crystal & space group & observed & method & remark & net magnetic moment [μB per atom] \\
\hline
Te2Se & P2/c & - & r²SCANh & - & 0.0 \\
ZnMg2Se2S & Cmc21 & - & HSE06 & - & 0.0 \\
YBi2O4Cl & P4/mmm & - & r²SCAN+rVV10 & - & 0.0 \\
Cs2GeO3 & Cmcm & - & r²SCAN0 & - & 0.0 \\
Mo10Si5P & I422 & - & r2SCAN & - & 0.0 \\
ordered SiAs0.5P0.5 & R3m & - & rev-vdW-DF2 & - & 0.0 \\
CdRu4Ta2Ge & I41/amd & - & r²SCAN+rVV10 & - & 0.0 \\
TiCuNa2O4 & P-1 & - & r²SCANh & the magnetic order is undecided & 0.0 \\
Ga2As2H2ICl & Pm & - & HSE06+D3 & - & 0.0 \\
Ag11ScLi2B4 & P-3m1 & - & r2SCAN & - & 0.0 \\
Li2In2AlGe2As & Imm2 & - & r2SCAN & - & 0.0 \\
CrVO4 (chromium vanadate) & P2/c & - & r²SCAN+U & - & 0.0 \\
GaSrAsO & P63mc & - & r²SCANh & - & 0.0 \\
KTlY2Hg2Te6 & Pmmn & - & r2SCAN & - & 0.0 \\
CrTi2VO5N & P1 & - & r2SCAN & - & 0.0 \\
Al2Cr3V3 & Ia-3d & - & r2SCAN & the magnetic order is undecided & 0.2 \\
LiTi4Ru6SnSb3 & R3m & - & r²SCAN+rVV10 & - & 0.0 \\
MoHf2C3 & P-3m1 & - & r2SCAN & - & 0.0 \\
Li2CrO3 & Cmc21 & - & r²SCAN+U & - & 0.3 \\
BiSe (bismuth monoselenide) & I4/mmm & - & rev-vdW-DF2 & - & 0.0 \\
Bi2MgCs4 & R-3m & - & r2SCAN & - & 0.0 \\
NiTiO3 (nickel titanate) & R3c & NiTiO3 (R-3): saturation moment per atom = 0.446 μB (in a saturating field, 1.5 K, pulsed-field magnetisation) & r2SCAN & - & 0.0 \\
CdCu2O4 & P2/c & - & r²SCAN+U & - & 0.0 \\
Bi3InSb6 & R-3m & - & r²SCAN+rVV10 & - & 0.0 \\